{"compound": "(001)-oriented CuCd₂P₂O₈ surface", "space_group": "P-1", "system": "13.0 Å thick", "method": "r2SCAN", "highest spin moment of any atom [μB]": 0.698}
{"compound": "CaRb₂Br₄", "space_group": "C2/m", "system": "Se dopant on a Br site (next to 2 Ca), 1 in every 20 substituted", "method": "r2SCAN", "remark": "doubtful: two programs disagree under PBEsol", "highest spin moment of any atom [μB]": 0.701}
{"compound": "CoPO4", "space_group": "Pnma", "method": "r2SCAN", "remark": "not the ground state", "highest spin moment of any atom [μB]": 3.027, "measured": "ordered moment = 3.1 μB (for Co, neutron powder diffraction)"}
{"compound": "TiS₃", "space_group": "P2₁/m", "system": "Bi dopant on a Ti site, 1 in every 8 substituted", "method": "r²SCAN+D3(BJ)", "highest spin moment of any atom [μB]": 0.089}
{"compound": "(110)-oriented NiTeO₄ surface", "space_group": "Imma", "system": "6.4 Å thick", "method": "r2SCAN", "remark": "not the ground state", "highest spin moment of any atom [μB]": 0.887}
{"compound": "(110)-oriented CoAsO₄ surface", "space_group": "Imma", "system": "4.0 Å thick", "method": "PBEsol", "highest spin moment of any atom [μB]": 1.545}
{"compound": "stannite CoCu₂GeS₄", "method": "r2SCAN", "remark": "not the ground state", "highest spin moment of any atom [μB]": 2.324}
{"compound": "Fe2Pt2Pd5", "space_group": "C2/m", "system": "(010) surface, 3.8 Å film", "method": "HSE06", "remark": "doubtful: the result may have an error that comes from the set-up or the analysis", "highest spin moment of any atom [μB]": 3.725}
{"compound": "α-Sr2CrO4", "space_group": "I4/mmm", "method": "HSE06", "highest spin moment of any atom [μB]": 1.758}
{"compound": "NiRu₂Ba₃O₉", "space_group": "P-3m1", "method": "PBEsol+SOC", "remark": "not the ground state; doubtful: the moment doesn't fit the electron count, so bands are partly filled on this k-mesh", "highest spin moment of any atom [μB]": 1.730, "largest single-atom μ_orb (magnitude) [μB]": 0.143}
{"compound": "InPd₂Np₂", "space_group": "P4/mbm", "system": "Sn dopant on an In site, 1 in every 6 substituted", "method": "r2SCAN", "remark": "not the ground state", "highest spin moment of any atom [μB]": 3.819}
{"compound": "(100)-oriented UOSe surface", "space_group": "P4/nmm", "system": "3.8 Å thick", "method": "PBEsol", "highest spin moment of any atom [μB]": 1.622}
{"compound": "NiK₄O₄", "space_group": "C2/m", "method": "HSE06", "highest spin moment of any atom [μB]": 1.027}
{"compound": "MnRb₃H₅", "space_group": "I4/mcm", "method": "AM05", "remark": "not the ground state", "highest spin moment of any atom [μB]": 4.124}
{"compound": "HoOH", "space_group": "F-43m", "method": "r2SCAN", "highest spin moment of any atom [μB]": 3.897}
{"compound": "(11-20)-oriented RhNbBaO₆ surface", "space_group": "P312", "system": "5.3 Å thick", "method": "PBEsol", "highest spin moment of any atom [μB]": 0.000}
{"compound": "SnZrNi₂O₆", "space_group": "R3", "method": "PBEsol", "remark": "not the ground state", "highest spin moment of any atom [μB]": 1.560}
{"compound": "GaIn₃P₄", "space_group": "R3m", "system": "neutral P vacancy (site 3 of 8), 48 atoms per supercell", "method": "PBEsol", "highest spin moment of any atom [μB]": 0.077}
{"compound": "CrLiRb₂I₆", "system": "(10-10) film, film thickness ~14 Å, plane indexed on the ordered lattice, Cl replacing the outermost I atoms", "method": "SOGGA", "highest spin moment of any atom [μB]": 2.957}
{"compound": "Au₃NiKC₆N₆", "space_group": "P312", "method": "r²SCAN+rVV10", "highest spin moment of any atom [μB]": 1.719}
{"compound": "V4AgS8", "space_group": "I-4m2", "system": "(001) surface, 4.8 Å film", "method": "HSE06", "highest spin moment of any atom [μB]": 1.453}
{"compound": "CuYF₆", "space_group": "R-3", "method": "PBEsol", "highest spin moment of any atom [μB]": 1.158}
{"compound": "MnMg₂I₄Br₂", "space_group": "C2/m", "method": "LDA", "highest spin moment of any atom [μB]": 4.222}
{"compound": "VNbO₅", "space_group": "Pnma", "system": "Au dopant on a vanadium site, 1 in every 4 substituted", "method": "vdW-DF-cx", "highest spin moment of any atom [μB]": 0.002}
{"compound": "VSrO₃", "space_group": "P2₁/m", "method": "r²SCAN+D3(BJ)-ATM", "highest spin moment of any atom [μB]": 0.807}
{"compound": "Mo₂Y₂O₇ pyrochlore", "method": "HISS", "highest spin moment of any atom [μB]": 1.337}
{"compound": "La2Mo2O7", "space_group": "I41/amd", "method": "HISS", "highest spin moment of any atom [μB]": 1.371}
{"compound": "H2CoO2", "space_group": "P-3m1", "system": "sheet, 1 layer", "method": "HSE06", "highest spin moment of any atom [μB]": 2.711}
{"compound": "CuCa₂F₈", "space_group": "C2/m", "method": "r2SCAN", "highest spin moment of any atom [μB]": 0.587}
{"compound": "Rb2N3I", "space_group": "P4/mbm", "system": "Te substituting for I, 1 in 8", "method": "TPSSh", "remark": "doubtful: differences from other cells or methods may come from unequal k-meshes, smearings or other settings", "highest spin moment of any atom [μB]": 0.529}
{"compound": "delafossite CuYO₂", "space_group": "R-3m", "system": "Rh dopant on a Cu site, Rh doping level: 14.3%", "method": "PBEsol", "remark": "doubtful: differences from other cells or methods may come from unequal k-meshes, smearings or other settings", "highest spin moment of any atom [μB]": 1.222}
{"compound": "Al₂CoTeO₈", "space_group": "Cmmm", "method": "r²SCAN+rVV10", "highest spin moment of any atom [μB]": 0.652}